Q: What does GW (G0W0 from PBE) give for zinc-blende AlP [F-43m]?
A: The calculated bandgap energy is 2.2 eV.
Experiment gives AlP (F-43m) a band gap of 2.45 eV (300 K).

Task: estimate the HSE06@PBE result for an atomically thin sheet of monoclinic InSe (2 layers).
Answer: calculated bandgap energy 2.1 eV
In experiments on InSe (R3m), the band gap is 1.48 eV (nanostructure, 5 layers, 300 K, Photoluminescence).

Task: estimate the GLLB-SC result for Sb2S3 [No. 12].
Answer: calculated bandgap energy 1.6 eV
Measurements on Sb2S3 (orthorhombic, Pnma) find a band gap of 1.7 eV (300 K).

Q: What does HSE06@PBE give for a (111) slab of diamond cubic Si (12.5 Å film, hydrogen-capped)?
A: The calculated bandgap energy is 1.6 eV.
When bulk Si (diamond structure, Fd-3m) is measured, the band gap is 1.12 eV.

Q: What does PBE+D3(BJ) give for a (11-20) slab of Cd2SSe [No. 156] (8.6 Å film)?
A: The calculated bandgap energy is 1.7 eV.

Task: estimate the revPBE result for a (010) slab of Mg2CdO3 [No. 71] (6.7 Å film).
Answer: calculated bandgap energy 1.9 eV

Task: estimate the DFT-PBEsol result for a film, in (111) orientation, of Au3Cu (about 9 Å thick, with Hg for the outermost Au).
Answer: calculated bandgap energy 0.0 eV

Q: What does HSE06@PBE give for a (010) slab of InGaN2 [No. 26] (5.9 Å film)?
A: The calculated bandgap energy is 1.7 eV.
In experiments on In0.5Ga0.5N (alloy, wurtzite, P63mc), the band gap is 1.75 eV (film, 295 K, optical absorption).

Q: What does DFT-PBEsol give for InGaAl2PAs3 [No. 38]?
A: The calculated bandgap energy is 0.5 eV.

Q: What does HSE06@PBE give for an atomically thin sheet of Ga6TeSe5 [No. 8] (2 layers)?
A: The calculated bandgap energy is 2.1 eV.

Q: What does PBE+D3(BJ) give for an atomically thin sheet of CdBiO2Cl [No. 11] (2 layers)?
A: The calculated bandgap energy is 3.0 eV.

Q: What does hybrid DFT (HSE06) give for 2H-SiC [No. 186]?
A: The calculated bandgap energy is 3.2 eV.
In the lab, SiC (P63mc) shows a band gap of 3.3 eV (2H, 298 K, indirect, approximate).